{"compound": "Sc3InN4", "space_group": "Pmmm, no. 47", "method": "r2SCAN+rVV10", "isotropic shear modulus μ (Hill approximation) [GPa]": 144.9, "polycrystalline Young's modulus (Hill) [GPa]": 353.3, "ν (Hill average)": 0.219, "longitudinal sound velocity vl (polycrystalline) [km s⁻¹]": 8.593, "S-wave velocity of the polycrystalline material [km s⁻¹]": 5.152}
{"compound": "Mg2TiSiO6", "space_group": "R3, no. 146", "method": "rigid-ion Morse (force field)", "isotropic shear modulus μ (Hill approximation) [GPa]": 79.07, "polycrystalline Young's modulus (Hill) [GPa]": 206.5, "elastic tensor component C11 [GPa]": 347.4, "elastic tensor component C12 [GPa]": 148.1, "elastic tensor component C13 [GPa]": 80.38, "elastic tensor component C33 [GPa]": 299.0}
{"compound": "PdSi", "space_group": "P2_13, no. 198", "method": "PET-MAD-S 1.6 (machine-learned potential)", "isotropic shear modulus μ (Hill approximation) [GPa]": 21.06, "polycrystalline Young's modulus (Hill) [GPa]": 60.31, "elastic tensor component C11 [GPa]": 171.1, "elastic tensor component C12 [GPa]": 136.1, "elastic tensor component C44 [GPa]": 23.85, "ν (Hill average)": 0.432}
{"compound": "TaN", "space_group": "P63/mmc", "method": "MACE-MPA-0 (machine-learned potential)", "isotropic shear modulus μ (Hill approximation) [GPa]": 168.2, "polycrystalline Young's modulus (Hill) [GPa]": 433.0, "elastic tensor component C11 [GPa]": 676.5, "elastic tensor component C12 [GPa]": 291.3, "elastic tensor component C13 [GPa]": 182.7, "elastic tensor component C33 [GPa]": 472.5, "experiment": "TaN (hcp): Young's modulus 575.6 GPa"}
{"compound": "C40 CrSi2", "method": "PBEsol", "isotropic shear modulus μ (Hill approximation) [GPa]": 167.4, "polycrystalline Young's modulus (Hill) [GPa]": 397.3, "relative energy E_rel (reference: P6222 structure) [meV atom⁻¹]": 0.00, "ν (Hill average)": 0.186, "longitudinal sound velocity vl (polycrystalline) [km s⁻¹]": 9.168, "experiment": "shear modulus 153.3 GPa (single crystal), Young's modulus 354.6 GPa, Poisson's ratio 0.18"}
{"compound": "Mo2TiN3", "space_group": "P-6m2", "method": "PET-OMat-S (machine-learned potential)", "isotropic shear modulus μ (Hill approximation) [GPa]": 175.7, "polycrystalline Young's modulus (Hill) [GPa]": 444.4, "elastic tensor component C11 [GPa]": 543.9, "elastic tensor component C12 [GPa]": 180.6, "elastic tensor component C13 [GPa]": 189.6, "elastic tensor component C33 [GPa]": 628.4}
{"compound": "TiAgAl2", "space_group": "R3m, no. 160", "method": "PET-OMat-S (machine-learned potential)", "isotropic shear modulus μ (Hill approximation) [GPa]": 36.34, "polycrystalline Young's modulus (Hill) [GPa]": 96.37, "elastic tensor component C11 [GPa]": 140.9, "elastic tensor component C12 [GPa]": 88.95, "elastic tensor component C13 [GPa]": 40.37, "elastic tensor component C33 [GPa]": 209.3}
{"compound": "RuIr2Si6", "space_group": "P-3m1", "method": "MACE-MPA-0 (machine-learned potential)", "isotropic shear modulus μ (Hill approximation) [GPa]": 13.55, "polycrystalline Young's modulus (Hill) [GPa]": 39.65, "elastic tensor component C11 [GPa]": 221.7, "elastic tensor component C12 [GPa]": 168.4, "elastic tensor component C13 [GPa]": 156.3, "elastic tensor component C33 [GPa]": 220.4}
{"compound": "GeSO3", "space_group": "P2_1/m, no. 11", "method": "SevenNet-l3i5 (machine-learned potential)", "remark": "doubtful: it relaxed to a cell whose proportions differ from the given one's by over 8%", "isotropic shear modulus μ (Hill approximation) [GPa]": 5.28, "polycrystalline Young's modulus (Hill) [GPa]": 13.66, "ν (Hill average)": 0.294, "longitudinal sound velocity vl (polycrystalline) [km s⁻¹]": 2.562, "S-wave velocity of the polycrystalline material [km s⁻¹]": 1.383, "Debye temperature ΘD from the average sound velocity [K]": 174.2}
{"compound": "K2TaBiO6", "space_group": "Fm-3m, no. 225", "method": "MACE-MPA-0 (machine-learned potential)", "isotropic shear modulus μ (Hill approximation) [GPa]": 86.10, "polycrystalline Young's modulus (Hill) [GPa]": 208.7, "elastic tensor component C11 [GPa]": 269.0, "elastic tensor component C12 [GPa]": 46.57, "elastic tensor component C44 [GPa]": 72.49, "ν (Hill average)": 0.212}
{"compound": "NbReSi4", "space_group": "C2/m", "method": "PET-OMAD-S (machine-learned potential)", "isotropic shear modulus μ (Hill approximation) [GPa]": 143.6, "polycrystalline Young's modulus (Hill) [GPa]": 345.9, "ν (Hill average)": 0.204, "longitudinal sound velocity vl (polycrystalline) [km s⁻¹]": 6.950, "S-wave velocity of the polycrystalline material [km s⁻¹]": 4.239, "Debye temperature ΘD from the average sound velocity [K]": 584.6}
{"compound": "ZnSnN2", "space_group": "P3m1, no. 156", "method": "PBEsol", "isotropic shear modulus μ (Hill approximation) [GPa]": 60.15, "polycrystalline Young's modulus (Hill) [GPa]": 158.0, "elastic tensor component C11 [GPa]": 238.4, "elastic tensor component C12 [GPa]": 113.0, "elastic tensor component C13 [GPa]": 81.72, "elastic tensor component C33 [GPa]": 240.9}
{"compound": "SiSn", "space_group": "C2/m", "method": "GFN1-xTB (tight binding)", "isotropic shear modulus μ (Hill approximation) [GPa]": 24.81, "polycrystalline Young's modulus (Hill) [GPa]": 66.18, "ν (Hill average)": 0.334, "Vickers hardness HV from an empirical formula [GPa]": 3.747, "longitudinal sound velocity vl (polycrystalline) [km s⁻¹]": 4.685, "S-wave velocity of the polycrystalline material [km s⁻¹]": 2.341}
{"compound": "ScGa2N3", "space_group": "Imm2, no. 44", "method": "MACE-MPA-0+D3(BJ) (machine-learned potential)", "isotropic shear modulus μ (Hill approximation) [GPa]": 64.78, "polycrystalline Young's modulus (Hill) [GPa]": 170.9, "ν (Hill average)": 0.319, "longitudinal sound velocity vl (polycrystalline) [km s⁻¹]": 6.914, "S-wave velocity of the polycrystalline material [km s⁻¹]": 3.562, "Debye temperature ΘD from the average sound velocity [K]": 514.8}
{"compound": "Fe", "space_group": "Fm-3m, no. 225", "method": "PET-OMat-S (machine-learned potential)", "isotropic shear modulus μ (Hill approximation) [GPa]": 99.91, "polycrystalline Young's modulus (Hill) [GPa]": 229.4, "elastic tensor component C11 [GPa]": 168.6, "elastic tensor component C12 [GPa]": 78.64, "elastic tensor component C44 [GPa]": 169.1, "ν (Hill average)": 0.148, "experiment": "Fe (Im-3m): Young's modulus 211 GPa (electrolytic iron), Poisson's ratio 0.291 (isotropic-solid value); Fe (α, Im-3m): shear modulus 81.4 GPa"}
{"compound": "TaMo2Cu2Al6", "space_group": "Cm", "method": "PET-OMat-S (machine-learned potential)", "isotropic shear modulus μ (Hill approximation) [GPa]": 59.29, "polycrystalline Young's modulus (Hill) [GPa]": 155.4, "ν (Hill average)": 0.310, "longitudinal sound velocity vl (polycrystalline) [km s⁻¹]": 5.687, "S-wave velocity of the polycrystalline material [km s⁻¹]": 2.982, "Debye temperature ΘD from the average sound velocity [K]": 402.8}